Simulation summary

Calculations on rock-salt gallium(III) nitride (-0.8% uniaxial strain along [111]) with PET-MAD-S 1.6+D3(BJ) (machine-learned potential) yield a cell volume per atom of 9 Å^3/atom. Experimentally, unstrained GaN (P63mc) has a volume of 11.52 Å³/atom (diffraction).

With GGA-PBEsol, we obtain for Cd3ZnTe4 (Pm) a cell volume per atom of 33 Å^3/atom.

With SevenNet-l3i5 (machine-learned potential), we obtain for Co3NiSi4 (R3) a cell volume per atom of 11 Å^3/atom.

With rSCAN, we obtain for WZ aluminum arsenide a cell volume per atom of 23 Å^3/atom. In the lab, AlAs (F-43m) shows a volume of 22.67 Å³/atom (diffraction).

Calculations on MnFe3PdNi3 (P4mm) (-1% uniaxial strain along [110]) with PET-OMat-S (machine-learned potential) yield a cell volume per atom of 12 Å^3/atom.

Calculations on Ge2SSe3 (C2) (+1.6% uniaxial strain along [001]) with r²SCAN yield a cell volume per atom of 28 Å^3/atom.

Calculations on K2Te (Fm-3m) with PET-MAD-S 1.6 (machine-learned potential) yield a cell volume per atom of 45 Å^3/atom. In the lab, it shows a volume of 45.15 Å³/atom (diffraction).

With GGA-PBE, we obtain for NbWCN (P3m1) a cell volume per atom of 11 Å^3/atom.